Calculated properties

crystal & space group & case & expt. & functional & remark & mean electron effective mass [m_e] \\
\hline
Sr₂ZnO₃ & P-3m1, no. 164 & - & - & WC & - & 0.32 \\
wurtzite ZnS & P63mc & +2.4% shear strain between [1-100] and [11-20] & unstrained ZnS (P63mc): electron mass = 0.28 m_e (experimental value quoted from Madelung's 1992 compilation) & TASK & - & 0.24 \\
AgAlS₂ & P3m1, no. 156 & +3% shear, axes [1-100] and [0001] & - & TASK & doubtful & 0.27 \\
KYIn₂Cl₆ & R3, no. 146 & +3% shear, axes [1-100] and [0001] & - & GGA-PBEsol & doubtful & 1.63 \\
BaMg₂Si₂O₇ & C2/c, no. 15 & - & - & r²SCAN & - & 0.43 \\
ZnGaAlS₄ & I-4, no. 82 & (001) in-plane biaxial strain of +1.2% & - & r²SCAN+rVV10 & - & 0.27 \\
Pb₄SnSe₃Te₂ & R-3m, no. 166 & - & - & GGA-PBEsol & doubtful: the gap is so narrow that the bands may be inverted & 0.11 \\
C₃H₇PO₂ & P-1, no. 2 & under an applied pressure of 2 GPa & - & AK13 & - & 4.15 \\
alpha-cristobalite SiO₂ & P4₁2₁2, no. 92 & - & SiO2 (amorphous): electron mass = 0.5 m_e (film, tunnelling effective mass, thermally grown thin oxide, Fowler-Nordheim tunnelling) & sX-LDA & - & 0.54 \\
Pb4MgS3Se2 & I4mm & - & - & r²SCAN+rVV10 & - & 0.27 \\
Ca₂HfO₄ & I4/mmm, no. 139 & - & - & BLYP & - & 0.48 \\
BeHg₃S₄ & P-43m, no. 215 & under an applied pressure of 0.5 GPa & - & r²SCAN & - & 0.11 \\
BaSrHf2O6 & P4/mmm & - & - & GGA-PBEsol & - & 0.46 \\
C₁₀H₆Tl₂F₄N₄ & C2/m, no. 12 & under an applied pressure of 2 GPa & - & rVV10 & - & 1.55 \\
C₅H₇N₁₁O₆ & P-1, no. 2 & under an applied pressure of 0.5 GPa & - & optB88-vdW & doubtful & 4.18 \\
Al₃GaBP₅ & Cm, no. 8 & - & - & r²SCAN & - & 0.35 \\
C6H11AuCl2S3 & P212121 & -1% uniaxial strain along [001] & - & rVV10 & - & 1.71 \\
BN & P-6m2, no. 187 & - & - & HLE16 & doubtful & 1.44 \\
CaOF & C2/m, no. 12 & (001) in-plane biaxial strain of +1.2% & - & mBEEF & - & 1.40 \\
beta-Li₃N & - & +4.5% shear, axes [11-20] and [1-100] & - & BLYP & - & 0.39 \\
WTeO₆ & Cmmm, no. 65 & +1.6% biaxial strain parallel to (100), zero out-of-plane strain & - & r²SCAN & - & 0.36 \\
Ag₂AlGaSe₄ & I-4, no. 82 & (001) in-plane biaxial strain of -0.8% & - & r²SCAN & - & 0.13 \\
Mg₂Cd₃S₄Te & R3m, no. 160 & - & - & HSE & - & 0.20 \\
BeBr₂ & Ibam, no. 72 & - & - & r²SCAN & - & 0.55 \\
rhombohedral silver fulminate (AgNCO) & - & - & - & rev-vdW-DF2 & - & 1.64 \\
β-tetrathiafulvalene (C₆H₄S₄) & - & - & - & r²SCAN+D3(BJ) & doubtful & 2.88 \\
BeMnSe₂ & I-42d, no. 122 & - & - & HLE17 & doubtful & 3.14 \\
PbTe & P6₃/mmc, no. 194 & - & PbTe (cubic, Fm-3m): electron mass = 0.22 m_e (298 K) & r²SCAN & doubtful & 0.17 \\
cubic NaNbO₃ & - & under an applied pressure of 8 GPa & - & HSE & doubtful & 0.40 \\
C₆H₆N₂O₄S & Cc, no. 9 & under an applied pressure of 4.5 GPa & - & rVV10 & doubtful & 3.93 \\
scheelite-type YVO₄ & - & - & - & r²SCAN & doubtful & 3.17 \\
C8H9NSe & P-1 & -0.75% biaxial strain in the (001) plane & - & HSEsol & - & 1.50 \\